Relaxed structures from a DFT study of Ag on Al's site in LaAlO3 (R-3c)

They can include metastable forms and reference structures, such as a clean host or a free molecule. Learned potentials proposed many of the starting structures, and made any amorphous part.

A periodic cell (AgAl15La16O48, charge -2), relaxed in r2SCAN with forces of up to 0.18 eV/Å left:
80
Lattice="-5.3688 3.0997 8.7405 -5.3688 -3.0997 -8.7405 0 -6.1993 8.7405" pbc="T T T"
La -5.369 -3.095 -5.654
O -5.249 -4.655 -3.279
O -6.777 -2.421 -3.272
O -4.079 -2.212 -3.271
Al -5.367 -3.102 -2.211
La -5.361 -6.161 -1.061
O -6.642 -3.978 -1.1
O -3.971 -3.763 -1.098
La -8.014 -1.573 -1.066
O -5.491 -1.559 -1.097
La -2.727 -1.559 -1.057
O -6.794 -5.577 1.032
O -2.507 -3.091 1.028
O -6.804 -0.618 1.032
O -4.087 -5.206 1.146
O -7.84 -3.145 1.136
La -5.371 -3.1 1.085
O -4.18 -0.933 1.145
O -5.103 -7.632 1.226
O -9.439 -1.066 1.246
O -1.575 -0.587 1.239
Al -5.364 -6.156 2.21
Al -8.018 -1.575 2.212
Al -2.723 -1.566 2.211
O -6.663 -7.136 3.242
O -1.224 -2.202 3.238
O -8.216 0.033 3.248
La -8.064 -4.675 3.252
O -5.606 -4.637 3.259
La -2.647 -4.648 3.252
O -3.919 -2.547 3.252
O -6.572 -2.124 3.251
La -5.384 0.03 3.255
O -3.939 -6.75 3.382
O -9.238 -2.522 3.39
O -2.926 -0.044 3.397
Al -5.369 -3.098 4.35
Al -8.054 -7.744 4.379
Al -0.003 -3.102 4.378
Al -8.049 1.546 4.378
La -5.365 -6.245 5.448
O -7.843 -6.139 5.359
O -4.164 -4.095 5.42
O -1.493 -3.719 5.362
O -6.838 -3.638 5.42
O -5.101 -1.551 5.414
O -6.767 0.569 5.365
O -2.452 -6.23 5.538
O -9.545 -4.064 5.548
La -8.101 -1.53 5.45
La -2.642 -1.528 5.454
O -4.114 1 5.551
Al -7.972 -4.625 6.515
Al -2.744 -4.591 6.512
Al -5.39 -0.082 6.515
O -6.416 -5.235 7.495
O -2.989 -2.949 7.509
O -6.692 -1.134 7.492
O -8.811 -5.631 7.715
O -3.893 -5.573 7.688
O -1.444 -4.836 7.698
O -8.257 -3.145 7.692
La -5.37 -3.099 7.655
O -3.963 -0.582 7.688
O -5.85 1.139 7.721
Al -5.348 -6.179 8.722
Al -8.046 -1.578 8.719
Al -2.709 -1.539 8.722
La -8.115 -4.683 9.793
O -5.224 -4.652 9.838
La -2.626 -4.678 9.791
O -6.789 -2.448 9.842
O -4.092 -2.194 9.844
La -5.373 0.056 9.799
Al -5.369 -3.1 10.888
O -6.64 -3.973 12.023
O -3.981 -3.767 12.026
O -5.485 -1.571 12.032
La -5.372 -3.104 14.09
Ag -5.356 -3.118 17.016

A periodic cell (AgAl15La16O48, atomic moments summing to 1.9 μB), relaxed in r2SCAN:
80
Lattice="-5.3688 3.0997 8.7405 -5.3688 -3.0997 -8.7405 0 -6.1993 8.7405" pbc="T T T"
La -5.361 -3.094 -5.457
Al -2.685 -1.55 -4.369
O -6.792 -2.451 -3.263
O -4.114 -2.265 -3.338
O -5.29 -4.684 -3.226
Al -5.369 -3.097 -2.189
La -5.349 -6.13 -1.093
O -3.946 -3.744 -1.109
La -8.022 -1.568 -1.097
La -2.718 -1.565 -1.093
O -5.455 -1.517 -1.142
O -6.628 -3.94 -1.04
Al -2.686 -4.65 0.001
Al -5.369 0 0.001
Ag -0.001 0 0.001
O -6.859 -0.681 0.985
O -1.671 -0.633 1.04
O -6.79 -5.625 1.053
O -4.112 -5.301 1.063
La -5.375 -3.105 1.097
O -2.574 -3.123 1.12
O -7.879 -3.191 1.199
O -9.5 -1.158 1.201
O -4.215 -0.953 1.167
O -5.107 -7.721 1.305
Al -5.366 -6.152 2.221
Al -8.019 -1.578 2.218
Al -2.728 -1.57 2.215
O -5.539 -4.587 3.216
O -1.198 -2.155 3.212
O -8.2 0.066 3.18
O -6.631 -7.061 3.322
La -8.068 -4.666 3.286
La -2.672 -4.651 3.272
O -6.566 -2.108 3.272
La -5.361 0.03 3.281
O -2.816 0.009 3.277
O -3.935 -6.742 3.356
O -3.898 -2.461 3.362
O -9.23 -2.444 3.424
Al -5.37 -3.1 4.371
Al -0.001 -3.1 4.371
Al -2.685 1.549 4.371
O -1.51 -3.755 5.318
O -6.842 -3.739 5.379
O -6.804 0.542 5.386
O -4.109 0.861 5.42
O -7.924 -6.209 5.465
La -5.379 -6.23 5.461
O -4.173 -4.093 5.47
O -9.541 -4.045 5.53
O -5.201 -1.612 5.527
La -8.067 -1.549 5.47
La -2.673 -1.534 5.456
O -2.539 -6.265 5.562
Al -8.012 -4.63 6.527
Al -2.72 -4.622 6.525
Al -5.374 -0.048 6.522
O -5.632 1.521 7.437
O -1.239 -5.04 7.542
O -2.859 -3.009 7.544
O -6.524 -5.247 7.575
O -8.164 -3.077 7.622
La -5.364 -3.096 7.645
O -9.067 -5.567 7.703
O -6.628 -0.899 7.679
O -3.95 -0.576 7.689
O -3.88 -5.52 7.757
Al -2.685 -1.55 8.742
La -8.019 -4.635 9.834
La -2.717 -4.633 9.839
O -4.111 -2.26 9.783
La -5.389 -0.069 9.837
O -5.284 -4.683 9.884
O -6.793 -2.456 9.85
Al -5.37 -3.103 10.932
O -3.948 -3.749 12.006
O -5.449 -1.516 11.969
O -6.625 -3.935 12.081
La -5.378 -3.105 14.201

A periodic cell (AgAl15La16O48, charge +2), relaxed in r2SCAN with forces of up to 0.10 eV/Å left:
80
Lattice="-5.3688 3.0997 8.7405 -5.3688 -3.0997 -8.7405 0 -6.1993 8.7405" pbc="T T T"
La -5.369 -3.096 -5.421
Al -2.686 -1.55 -4.37
O -5.25 -4.645 -3.282
O -6.764 -2.423 -3.283
O -4.08 -2.221 -3.273
Al -5.368 -3.098 -2.196
La -5.35 -6.096 -1.111
O -6.662 -3.971 -1.105
O -3.974 -3.78 -1.096
La -7.979 -1.616 -1.106
O -5.479 -1.551 -1.095
La -2.777 -1.581 -1.109
Al -2.686 -4.649 0.001
Al -5.37 0 0.001
Ag -0.001 0 0.001
O -6.755 -5.572 1.054
O -4.086 -5.267 1.133
O -7.888 -3.121 1.124
La -5.37 -3.102 1.109
O -2.524 -3.06 1.052
O -9.526 -1.066 1.133
O -4.127 -0.902 1.127
O -6.816 -0.657 1.062
O -1.527 -0.508 1.148
O -5.059 -7.725 1.151
Al -5.377 -6.142 2.222
Al -8.004 -1.571 2.222
Al -2.727 -1.584 2.219
O -6.654 -7.105 3.246
O -1.255 -2.202 3.246
O -8.209 0.01 3.248
O -3.977 -6.823 3.314
La -2.68 -4.658 3.288
La -8.064 -4.648 3.287
O -5.561 -4.637 3.286
O -9.294 -2.454 3.306
O -3.947 -2.497 3.278
O -6.608 -2.169 3.285
La -5.362 0.01 3.285
O -2.843 -0.029 3.309
Al -5.37 -3.101 4.371
Al -0.001 -3.1 4.372
Al -2.685 1.55 4.371
O -7.897 -6.171 5.433
O -1.445 -3.747 5.437
O -6.762 0.624 5.428
La -5.377 -6.211 5.457
O -2.53 -6.211 5.495
O -9.484 -4 5.496
O -4.133 -4.032 5.456
O -6.794 -3.704 5.464
O -5.179 -1.564 5.454
La -2.675 -1.553 5.455
La -8.06 -1.542 5.457
O -4.084 0.906 5.497
Al -8.013 -4.616 6.524
Al -2.736 -4.629 6.52
Al -5.363 -0.059 6.519
O -9.213 -5.691 7.594
O -6.612 -5.298 7.614
O -1.214 -5.133 7.608
La -5.369 -3.096 7.634
O -2.851 -3.08 7.619
O -6.654 -0.933 7.609
O -5.68 1.525 7.589
O -3.924 -5.544 7.681
O -8.215 -3.14 7.691
O -3.983 -0.627 7.688
Al -2.685 -1.55 8.741
O -5.259 -4.648 9.838
O -6.765 -2.417 9.84
O -4.077 -2.227 9.848
La -7.962 -4.619 9.852
La -2.759 -4.584 9.85
La -5.389 -0.102 9.851
Al -5.37 -3.101 10.938
O -6.659 -3.978 12.017
O -3.975 -3.777 12.027
O -5.49 -1.554 12.025
La -5.37 -3.105 14.163

A periodic cell (AgAl15La16O48, charge -1, atomic moments summing to 1 μB), relaxed in r2SCAN with forces of up to 0.13 eV/Å left:
80
Lattice="-5.3688 3.0997 8.7405 -5.3688 -3.0997 -8.7405 0 -6.1993 8.7405" pbc="T T T"
La -5.377 -3.077 -5.512
Al -2.685 -1.55 -4.369
O -5.257 -4.641 -3.285
O -6.758 -2.413 -3.28
O -4.069 -2.222 -3.253
Al -5.367 -3.1 -2.191
La -5.362 -6.168 -1.055
O -6.659 -3.986 -1.111
O -3.976 -3.776 -1.091
La -8.036 -1.587 -1.077
O -5.505 -1.556 -1.088
La -2.701 -1.559 -1.085
Al -2.686 -4.65 0.001
Al -5.37 0 0.001
Ag 0 0 0.001
O -6.765 -5.571 1.044
O -2.467 -3.036 1.006
O -7.835 -3.154 1.145
La -5.372 -3.088 1.097
O -4.175 -0.924 1.145
O -6.821 -0.635 1.057
O -4.973 -7.518 1.242
O -4.061 -5.13 1.202
O -9.442 -1.147 1.173
O -1.613 -0.518 1.228
Al -5.351 -6.113 2.247
Al -8.021 -1.577 2.219
Al -2.723 -1.567 2.216
O -6.664 -7.145 3.224
O -1.223 -2.191 3.227
O -8.283 0.045 3.211
La -8.095 -4.668 3.28
La -2.636 -4.657 3.286
O -5.638 -4.624 3.302
O -3.925 -2.549 3.256
O -6.595 -2.117 3.295
La -5.37 0.038 3.267
O -3.964 -6.718 3.437
O -9.255 -2.495 3.36
O -2.901 -0.057 3.383
Al -5.369 -3.1 4.371
Al -0.001 -3.1 4.371
Al -2.685 1.55 4.371
O -6.775 0.518 5.305
O -7.838 -6.143 5.359
O -4.144 -4.084 5.447
O -1.484 -3.705 5.383
O -5.102 -1.576 5.441
La -5.369 -6.239 5.475
O -2.456 -6.245 5.531
O -9.516 -4.009 5.516
O -6.815 -3.651 5.486
La -8.104 -1.543 5.456
La -2.648 -1.531 5.461
O -4.075 0.944 5.517
Al -8.016 -4.633 6.526
Al -2.718 -4.623 6.523
Al -5.388 -0.087 6.496
O -9.125 -5.682 7.515
O -6.679 -1.07 7.541
O -5.765 1.318 7.5
O -6.564 -5.276 7.597
O -1.297 -5.052 7.57
La -5.366 -3.111 7.645
O -2.904 -3.046 7.598
O -3.917 -5.566 7.685
O -8.271 -3.164 7.737
O -3.974 -0.628 7.698
Al -2.686 -1.55 8.741
La -8.036 -4.641 9.828
O -5.234 -4.643 9.83
La -2.703 -4.613 9.819
O -6.764 -2.423 9.834
La -5.377 -0.032 9.797
O -4.081 -2.215 9.853
Al -5.372 -3.1 10.934
O -6.67 -3.978 11.997
O -3.982 -3.787 12.023
O -5.484 -1.559 12.028
La -5.362 -3.122 14.256

A periodic cell (AgAl15La16O48, charge +1, atomic moments summing to 0.9 μB), relaxed in r2SCAN:
80
Lattice="-5.3688 3.0997 8.7405 -5.3688 -3.0997 -8.7405 0 -6.1993 8.7405" pbc="T T T"
La -5.347 -3.104 -5.427
Al -2.685 -1.55 -4.369
O -6.786 -2.446 -3.27
O -4.106 -2.263 -3.331
O -5.291 -4.68 -3.231
Al -5.37 -3.095 -2.19
La -5.355 -6.109 -1.108
O -3.949 -3.745 -1.105
La -8 -1.583 -1.091
La -2.748 -1.565 -1.113
O -5.448 -1.514 -1.143
O -6.635 -3.929 -1.043
Al -2.686 -4.65 0.001
Al -5.37 0 0.001
Ag -0.001 0 0.001
O -6.78 -5.639 1.041
O -6.826 -0.701 1.008
O -1.607 -0.608 1.003
O -4.111 -5.332 1.056
La -5.368 -3.106 1.101
O -2.577 -3.117 1.122
O -4.159 -0.933 1.142
O -7.873 -3.202 1.207
O -9.484 -1.169 1.208
O -5.128 -7.8 1.274
Al -5.373 -6.155 2.21
Al -8.004 -1.588 2.229
Al -2.715 -1.574 2.215
O -5.521 -4.594 3.211
O -1.195 -2.151 3.204
O -8.168 0.048 3.209
O -6.631 -7.05 3.316
O -3.95 -6.789 3.31
La -8.06 -4.665 3.287
La -2.684 -4.65 3.272
O -6.564 -2.126 3.282
La -5.357 0.019 3.286
O -2.796 0.014 3.256
O -9.229 -2.448 3.427
O -3.903 -2.443 3.357
Al -5.369 -3.1 4.371
Al -0.001 -3.1 4.371
Al -2.685 1.55 4.371
O -1.51 -3.752 5.315
O -6.836 -3.757 5.385
O -6.789 0.589 5.431
O -4.108 0.85 5.426
O -7.943 -6.214 5.487
La -5.382 -6.218 5.456
O -2.571 -6.247 5.534
O -4.175 -4.074 5.46
O -9.544 -4.049 5.538
O -5.219 -1.606 5.531
La -8.055 -1.55 5.47
La -2.679 -1.536 5.455
Al -8.024 -4.626 6.527
Al -2.735 -4.612 6.513
Al -5.366 -0.045 6.533
O -1.256 -5.03 7.535
O -2.866 -2.999 7.536
O -5.611 1.6 7.468
O -6.581 -5.267 7.601
O -8.162 -3.083 7.62
La -5.37 -3.095 7.641
O -9.132 -5.591 7.74
O -3.913 -5.499 7.734
O -6.628 -0.868 7.686
O -3.96 -0.561 7.702
Al -2.686 -1.55 8.741
La -2.74 -4.617 9.834
O -6.79 -2.454 9.847
O -4.105 -2.271 9.786
O -5.291 -4.686 9.885
La -7.99 -4.634 9.855
La -5.384 -0.09 9.85
Al -5.369 -3.104 10.933
O -3.954 -3.754 12.013
O -5.449 -1.52 11.973
O -6.634 -3.936 12.073
La -5.39 -3.096 14.169

A periodic cell (AgAl15La16O48, charge -2), relaxed in r2SCAN with forces of up to 0.22 eV/Å left:
80
Lattice="-5.3688 3.0997 8.7405 -5.3688 -3.0997 -8.7405 0 -6.1993 8.7405" pbc="T T T"
La -5.383 -3.067 -5.516
O -6.673 -2.412 -3.356
O -5.203 -4.648 -3.269
O -3.997 -2.245 -3.198
Al -5.357 -3.108 -2.181
O -6.699 -3.963 -1.158
La -5.337 -6.259 -1.058
La -2.722 -1.555 -1.086
O -5.521 -1.549 -1.104
O -4.005 -3.77 -1.02
La -8.055 -1.524 -1.045
Al -8.029 -4.646 0.006
Al -5.342 -0.002 0.007
Ag -0.089 -0.171 0.079
O -6.686 -5.6 0.956
O -2.399 -3.013 1.014
O -9.217 -1.22 1.035
La -5.341 -3.11 1.089
O -4.094 -0.921 1.08
O -6.695 -0.663 1.141
O -4.953 -7.546 1.191
O -7.728 -3.232 1.219
O -3.978 -5.153 1.255
O -1.602 -0.428 1.512
Al -5.34 -6.143 2.225
Al -7.975 -1.604 2.231
Al -2.732 -1.568 2.257
O -6.727 -7.147 3.157
O -3.979 -2.564 3.194
O -8.302 0.04 3.19
La -8.079 -4.687 3.299
La -2.621 -4.673 3.295
O -5.653 -4.648 3.284
O -9.312 -2.478 3.289
O -1.281 -2.215 3.319
La -5.378 0.038 3.253
O -6.636 -2.125 3.389
O -4.022 -6.765 3.473
O -3.015 -0.099 3.495
Al -10.728 -3.1 4.375
Al -5.354 -3.107 4.371
Al -8.04 1.537 4.356
Al -2.691 1.538 4.384
O -6.715 0.496 5.215
O -7.774 -6.154 5.364
O -4.08 -4.084 5.371
O -9.429 -3.984 5.431
O -1.412 -3.729 5.431
O -2.43 -6.25 5.511
La -5.345 -6.23 5.481
O -6.729 -3.681 5.541
La -8.08 -1.555 5.452
O -5.046 -1.584 5.478
La -2.616 -1.531 5.482
O -3.994 0.958 5.626
Al -7.988 -4.63 6.521
Al -2.72 -4.606 6.513
Al -5.367 -0.069 6.498
O -5.827 1.404 7.371
O -9.171 -5.578 7.462
O -6.707 -1.01 7.493
O -3.975 -5.548 7.612
O -1.394 -5.012 7.624
O -2.974 -2.992 7.563
O -6.596 -5.293 7.663
O -8.244 -3.123 7.708
La -5.382 -3.089 7.666
O -4.024 -0.577 7.809
Al -8.022 -1.536 8.745
La -8.05 -4.686 9.778
O -5.179 -4.642 9.834
La -2.652 -4.629 9.779
O -6.691 -2.41 9.773
O -4.005 -2.23 9.921
La -5.315 -0.018 9.855
Al -5.362 -3.11 10.937
O -6.73 -3.964 11.923
O -5.499 -1.554 12.014
O -4.04 -3.789 12.11
La -5.338 -3.118 14.33

A periodic cell (AgAl15La16O48, charge -2), relaxed in r2SCAN with forces of up to 0.13 eV/Å left:
80
Lattice="-5.3688 3.0997 8.7405 -5.3688 -3.0997 -8.7405 0 -6.1993 8.7405" pbc="T T T"
La -5.379 -3.096 -5.579
Al -2.685 -1.55 -4.369
O -5.26 -4.64 -3.284
O -6.752 -2.402 -3.279
O -4.059 -2.224 -3.244
Al -5.368 -3.098 -2.191
La -5.363 -6.198 -1.057
O -6.661 -3.987 -1.113
O -3.976 -3.776 -1.088
O -5.502 -1.557 -1.084
La -2.692 -1.541 -1.057
La -8.055 -1.559 -1.049
Al -2.685 -4.649 0.001
Al -5.37 0 0.001
Ag 0 0 0.002
O -6.761 -5.605 1.018
O -2.482 -3.045 1.014
La -5.364 -3.102 1.089
O -6.827 -0.628 1.05
O -4.956 -7.524 1.234
O -4.06 -5.143 1.2
O -7.786 -3.192 1.173
O -9.396 -1.225 1.229
O -4.219 -0.94 1.168
O -1.704 -0.521 1.283
Al -5.355 -6.125 2.241
Al -7.996 -1.601 2.243
Al -2.754 -1.576 2.242
O -6.669 -7.182 3.189
O -1.208 -2.191 3.215
O -8.27 0.041 3.223
La -8.105 -4.685 3.271
La -2.627 -4.676 3.279
O -5.655 -4.635 3.293
O -3.92 -2.581 3.267
O -6.567 -2.103 3.298
La -5.374 0.061 3.272
O -3.975 -6.729 3.437
O -9.222 -2.515 3.408
O -2.947 -0.082 3.445
Al -5.369 -3.1 4.371
Al -0.001 -3.1 4.371
Al -2.685 1.55 4.371
O -7.792 -6.118 5.297
O -1.517 -3.685 5.335
O -6.763 0.529 5.305
O -4.172 -4.098 5.444
O -5.085 -1.564 5.449
La -5.366 -6.261 5.471
O -2.47 -6.241 5.519
O -9.531 -4.008 5.527
O -6.819 -3.619 5.475
La -8.112 -1.524 5.464
La -2.636 -1.515 5.47
O -4.07 0.982 5.553
Al -7.986 -4.624 6.5
Al -2.743 -4.599 6.5
Al -5.384 -0.075 6.502
O -9.035 -5.679 7.459
O -1.344 -4.975 7.514
O -6.679 -1.057 7.543
O -5.782 1.325 7.508
O -6.521 -5.26 7.575
O -2.953 -3.009 7.57
O -3.913 -5.572 7.692
O -8.256 -3.155 7.729
La -5.374 -3.098 7.652
O -3.978 -0.595 7.724
Al -2.686 -1.55 8.741
La -8.046 -4.658 9.8
O -5.237 -4.643 9.827
La -2.685 -4.641 9.792
O -6.763 -2.424 9.829
La -5.376 -0.002 9.8
O -4.079 -2.214 9.855
Al -5.371 -3.102 10.933
O -6.681 -3.975 11.987
O -3.988 -3.798 12.022
O -5.48 -1.56 12.026
La -5.361 -3.103 14.324

A periodic cell (AgAl39La40O120, charge -2), relaxed in r2SCAN:
200
Lattice="-2.6844 -4.6495 13.1107 8.0532 7.7492 8.7405 -13.4219 1.5498 4.3702" pbc="T T T"
La 0.002 -0.004 3.089
La -5.362 0.006 3.274
O -1.263 2.182 3.295
O -2.903 -0.037 3.369
O 1.436 2.543 3.352
Al -8.01 1.57 4.356
Al -2.683 1.553 4.375
O -9.452 0.928 5.425
La 0 3.077 5.449
La -2.657 -1.535 5.453
O -6.792 0.629 5.478
O -1.445 0.648 5.503
O 1.26 0.915 5.461
O -4.125 0.97 5.48
O -7.866 3.104 5.472
La -5.359 3.108 5.455
O -2.512 3.119 5.452
O 2.859 3.087 5.498
Al -0.001 -0.001 6.535
Al -5.36 0.014 6.552
Al -2.686 4.649 6.557
Al 2.678 4.645 6.553
O -6.605 -0.928 7.647
O -9.269 -0.597 7.641
O -3.91 -0.609 7.607
O -0.155 1.55 7.65
La -8.057 1.578 7.635
La -2.678 1.557 7.636
O -3.952 3.709 7.611
O 1.403 3.745 7.642
O -1.24 -0.924 7.679
O -10.874 1.568 7.651
O -5.551 1.553 7.661
O -9.309 3.756 7.658
O -6.637 4.028 7.653
O -1.275 4.008 7.655
O 4.083 4.022 7.666
La 5.346 6.195 7.685
Al -2.691 -1.536 8.746
Al -10.743 3.107 8.743
Al -5.364 3.101 8.73
Al -0.004 3.103 8.736
O -4.179 -2.142 9.741
O -13.282 -0.011 9.843
La -10.764 0.019 9.82
O -7.87 -0.003 9.843
La -5.379 0.029 9.826
O -2.521 0.003 9.838
La -0.004 0.023 9.833
O -9.473 2.174 9.821
O -4.095 2.191 9.822
O 1.266 2.201 9.828
O -6.792 2.486 9.85
O -1.413 2.457 9.83
La -8.077 4.635 9.831
O -5.14 4.65 9.766
La -2.664 4.641 9.839
O 0.151 4.65 9.829
La 2.676 4.638 9.827
O -1.434 6.831 9.846
O 1.235 7.11 9.808
O -1.468 -2.5 9.884
O 3.879 6.81 9.851
O 6.486 7.124 9.96
Al -5.456 -3.021 10.878
Al -2.68 1.55 10.923
Al -8.072 1.554 10.934
Al 2.687 1.561 10.925
Al -5.394 6.094 10.88
Al 0.005 6.201 10.922
Al 5.331 6.177 10.952
O -5.722 -1.385 11.885
O -6.69 5.04 11.88
O -10.916 -1.572 12.031
La -8.098 -1.551 12.018
La -13.415 -1.546 12.003
O -0.119 -1.502 11.993
O -9.331 0.597 12.004
O -3.957 0.652 12.013
O 1.433 0.665 12.013
O -11.988 0.918 11.985
O -1.252 0.931 12.022
La -10.764 3.1 12.009
O -8.339 3.056 12.049
La -5.347 3.082 12.028
O -2.821 3.089 12.011
La 0.006 3.099 12.024
O 2.518 3.099 12.028
O 4.115 5.243 12.008
O -1.24 5.279 12.022
O -3.927 5.506 11.999
O 1.436 5.561 12.004
O -0.132 7.749 12.014
O -4.187 -3.297 12.08
La -2.675 -1.529 12.057
O -6.662 1.012 12.062
O -5.793 7.312 12.099
La -2.665 7.734 12.055
Al -10.746 0.007 13.099
Al -5.409 0.02 13.095
Al 0.021 0.015 13.109
Al -8.069 4.615 13.092
Al -2.671 4.632 13.111
Al 2.694 4.651 13.104
O -12.191 -0.569 14.142
O -7.913 -3.098 14.194
La -5.322 -3.128 14.181
O -9.498 -0.909 14.229
O -4.134 -0.903 14.174
O -6.817 -0.615 14.199
O -1.406 -0.552 14.231
O -5.206 1.549 14.215
O -10.578 1.567 14.187
La -8.062 1.554 14.19
La -2.695 1.56 14.198
O 0.216 1.566 14.204
La 2.694 1.555 14.197
O -6.801 3.716 14.2
O -1.409 3.693 14.177
O 3.945 3.742 14.205
O -9.479 4.027 14.229
O -4.093 3.998 14.21
O 1.272 4.034 14.207
O -2.458 6.148 14.231
O -7.886 6.175 14.171
La -5.367 6.25 14.185
La 0.02 6.207 14.196
O 2.866 6.214 14.184
O -2.442 -2.969 14.316
O -4.039 8.247 14.33
Al -8.036 -1.556 15.296
Al -13.316 -1.512 15.251
Al -2.679 -1.505 15.326
Al -5.369 3.101 15.294
Al 0.003 3.106 15.292
Al -2.641 7.723 15.323
O -11.757 -2.102 16.256
O -9.212 -2.49 16.437
O -6.598 -2.17 16.374
La -10.711 0.033 16.391
O -8.196 0.003 16.396
La -5.384 -0.004 16.372
O -2.888 0.013 16.391
La 0.014 0 16.376
O -6.635 2.189 16.386
O -1.261 2.171 16.371
O -9.314 2.464 16.388
O -3.953 2.459 16.397
O 1.424 2.503 16.416
La -8.032 4.646 16.366
O -5.524 4.629 16.405
La -2.694 4.633 16.382
O 5.223 4.646 16.389
O -0.198 4.665 16.355
La 2.686 4.668 16.373
O -6.625 7.075 16.392
O -14.177 -2.471 16.462
O -3.879 6.788 16.477
Al -2.689 1.546 17.478
Al 2.683 1.547 17.485
Al -8.045 1.555 17.476
Al -5.364 6.191 17.488
Al -0.009 6.203 17.469
O -2.511 3.101 18.55
O 1.208 5.231 18.513
La -13.465 -1.573 18.552
O -12.148 0.637 18.558
O -1.422 0.624 18.554
O -6.779 0.655 18.572
O -9.462 0.919 18.575
O -4.102 0.933 18.602
O 1.261 0.911 18.57
O -7.899 3.104 18.565
La -5.371 3.092 18.57
La -0.015 3.083 18.573
O 2.895 3.09 18.613
O -4.139 5.26 18.611
O -6.797 5.556 18.573
O -1.455 5.585 18.556
Al -8.053 4.653 19.638
Al -10.744 0.006 19.657
Al -2.699 4.639 19.659
La -8.064 1.54 20.747
O -0.184 1.548 20.743
O -10.917 1.582 20.714
O -3.95 3.677 20.726
O 1.362 3.748 20.732
O -1.286 4.003 20.74
O -5.561 1.53 20.796
La -2.687 1.542 20.754
O -9.315 3.755 20.754
O -6.644 4 20.755
Al -0.019 3.102 21.843
Al -5.363 3.099 21.86
La -8.054 4.655 22.816
O -9.474 2.123 22.86
La -2.663 4.642 22.94
O -5.147 4.689 22.858
O -6.81 2.525 22.996
Ag -8.049 4.644 25.732
